Simulation summary

LaCoGa2Bi (P4/mmm, #123)
functional: HSEsol
volume: 21.8 Å³ per atom

Y2Co3RuSi4 (P-4m2, #115)
functional: r²SCAN
remark: doubtful
volume: 15.1 Å³ per atom

ZrVCN (Pmma)
functional: SevenNet-0 (machine-learned potential)
volume: 10.8 Å³ per atom

hcp Pd (P6_3/mmc, #194)
functional: PBEsol
volume: 14.6 Å³ per atom
measured: Pd (Fm-3m): volume 14.71 Å³/atom (diffraction)

chalcopyrite ZnSnAs2
functional: PBEsol
volume: 25.1 Å³ per atom
measured: volume 25.04 Å³/atom (diffraction)

Ta2AsP (Imm2, #44), 1/1 SL
functional: PBEsol
volume: 16.3 Å³ per atom

Pd4Ag2ZnHg (Pmma, #51), 2/2 SL
functional: HSE06
volume: 16.1 Å³ per atom

GeSeS (P2_1/c, #14), 2/2 SL
functional: r²SCAN+D3(BJ)
volume: 25.9 Å³ per atom

Hf2IrPdSi2 (P2_1/c, #14), 2/2 SL
functional: r²SCAN
volume: 15.8 Å³ per atom

Cu6InSn (P4/mmm), 1 + 1 superlattice
functional: PBEsol
volume: 13.7 Å³ per atom

InAl2NP2 (P3m1, #156)
functional: r²SCAN
volume: 18.6 Å³ per atom

PtPdGe (P4/nmm)
functional: PET-OMat-S (machine-learned potential)
volume: 16.3 Å³ per atom